Calculated properties

Crystal  Space group  Case  Method  Result  measured
tin silicide (SnSi5)  P3m1, no. 156  on the lattice of GeSi5  PET-OMAD-S (machine-learned potential)  elastic constant C44 30.69 GPa  -
indium gallium aluminum nitride (InGaAlN3)  P3m1, no. 156  -  PET-OMat-S (machine-learned potential)  elastic constant C44 104.7 GPa; Poisson's ratio (Hill average) 0.241; longitudinal speed of sound in a polycrystal 7.245 km/s; transverse speed of sound in a polycrystal 4.234 km/s; elastic Debye temperature 640.6 K  -
scandium gallium aluminum oxide (ScGaAl2O6)  R3, no. 146  -  MACE-MPA-0 (machine-learned potential)  elastic constant C44 90.37 GPa; Poisson's ratio (Hill average) 0.288; longitudinal speed of sound in a polycrystal 8.597 km/s; transverse speed of sound in a polycrystal 4.687 km/s; elastic Debye temperature 727.4 K  -
zinc hafnium tin oxide (Zn2HfSnO6)  R3, no. 146  -  MACE-MPA-0 (machine-learned potential)  elastic constant C44 78.18 GPa; Poisson's ratio (Hill average) 0.249; longitudinal speed of sound in a polycrystal 5.687 km/s; transverse speed of sound in a polycrystal 3.287 km/s; elastic Debye temperature 475.6 K  -
intermetallic NbMnFe4  P63mc, no. 186  -  SevenNet-0 (machine-learned potential)  elastic constant C44 50.37 GPa; Poisson's ratio (Hill average) 0.330; longitudinal speed of sound in a polycrystal 5.117 km/s; transverse speed of sound in a polycrystal 2.579 km/s; elastic Debye temperature 371.6 K  -
HfZrN2  P4/mmm  -  PET-OMat-S (machine-learned potential)  elastic constant C44 102.0 GPa; Poisson's ratio (Hill average) 0.274; longitudinal speed of sound in a polycrystal 6.374 km/s; transverse speed of sound in a polycrystal 3.559 km/s; elastic Debye temperature 516.9 K  -
intermetallic Fe2CoPd  P4/mmm, no. 123  -  EAM (force field)  elastic constant C44 83.02 GPa; Poisson's ratio (Hill average) 0.357; longitudinal speed of sound in a polycrystal 4.933 km/s; transverse speed of sound in a polycrystal 2.328 km/s; elastic Debye temperature 336.1 K  -
rock-salt ZrN  -  -  DFT (r2SCAN)  elastic constant C44 124.7 GPa; Poisson's ratio (Hill average) 0.251; longitudinal speed of sound in a polycrystal 8.096 km/s; transverse speed of sound in a polycrystal 4.667 km/s; elastic Debye temperature 672.5 K  C44 138 GPa (295 K, neutron scattering), Poisson's ratio 0.26, Debye temperature 515 K (calorimetric)